DFT results

zinc(II) oxide (ZnO) (F-43m, No. 216), uniaxial strain ∥ [001]: +3% / TM / V/N: 12.0 Å³/atom; vs measured: unstrained ZnO (P63mc): volume = 11.90 Å³/atom (293 K, diffraction)
As₂Cs₃Cu₃ (R-3m, No. 166) / DFT (PBEsol) / elastic-constant Debye temperature TD: 134.1 K
HfSi (Cmcm) / r²SCAN+SOC / enthalpy of formation: -0.86 eV/atom; vs measured: HfSi (Pnma): formation enthalpy = -142.26 kJ/mol
CuMoNbTi (F-43m, No. 216), biaxially strained by -1% in the (001) plane / optB88-vdW / calculated bandgap: 0.00 eV